DFT results

Ga2AlIn2N5 [R3m] by HISS -> mean atomic volume 12.5 Å³ per atom
LaAg2Al2 [I4/mmm, no. 139], at 6 GPa by LAK -> mean atomic volume 21.0 Å³ per atom
V6Mo3MnCr2 [Cmmm, no. 65], +2.4% uniaxial strain along [010] by r2SCAN meta-GGA -> mean atomic volume 13.2 Å³ per atom
SrCa5P3At3 [Cm, no. 8], at 3 GPa by PET-MAD-S 1.6 (machine-learned potential) -> mean atomic volume 29.6 Å³ per atom
rock-salt titanium mononitride [Fm-3m, no. 225], +2.4% biaxial strain in the (111) plane by MACE-MPA-0 (machine-learned potential) -> mean atomic volume 9.8 Å³ per atom; vs observed: unstrained TiN (Fm-3m): volume 9.51 Å³/atom (diffraction)
Ca2AgAlS4 [I-42m] by r2SCAN meta-GGA -> mean atomic volume 26.0 Å³ per atom
CdInAlSe4 [I-4] by BLYP -> mean atomic volume 30.6 Å³ per atom
In2Ga3NAs4 [R3m, no. 160] by DFT (PBEsol) -> mean atomic volume 22.1 Å³ per atom
ordered W0.5Mo0.5Ge2 [P4/mmm, no. 123] by r2SCAN meta-GGA -> mean atomic volume 15.0 Å³ per atom
ordered Cs0.25K0.75H [I4/mmm, no. 139], at 3 GPa by CHGNet 0.3.0 (machine-learned potential) -> mean atomic volume 21.6 Å³ per atom
WAgPtNi [I-4m2, no. 119] by HSE06 hybrid DFT -> mean atomic volume 14.3 Å³ per atom
CrGeN2 [P6_3/mmc, no. 194] by DFT-LDA -> mean atomic volume 9.7 Å³ per atom